Calculations on the (11-20) surface of Ni2AsBi in P-6m2 (5.7 Å film) with PBE+rVV10L yield a DOS near E_F (about ±0.2 eV) of 0.772 states/eV per atom.

Calculations on InGaAlP3 in P3m1 with LAK yield a calculated lowest direct band-gap energy E_dir of 1.859 eV.

With DFT (PBEsol), we obtain for a slab cut parallel to the (11-20) plane of SrGe2 (around 8 angstroms thick, outermost strontium swapped out for calcium) a vacuum work function of 4.0 eV.

With SCAN, we obtain for a (001) slab of α-cristobalite SiO2 in P41212 (d_slab = 8.9 Å) a calculated lowest direct band-gap energy E_dir of 4.021 eV. As measured, bulk SiO2 (P42/mnm) has an optical gap of 8.75 eV (single crystal, 290 K, optical absorption threshold).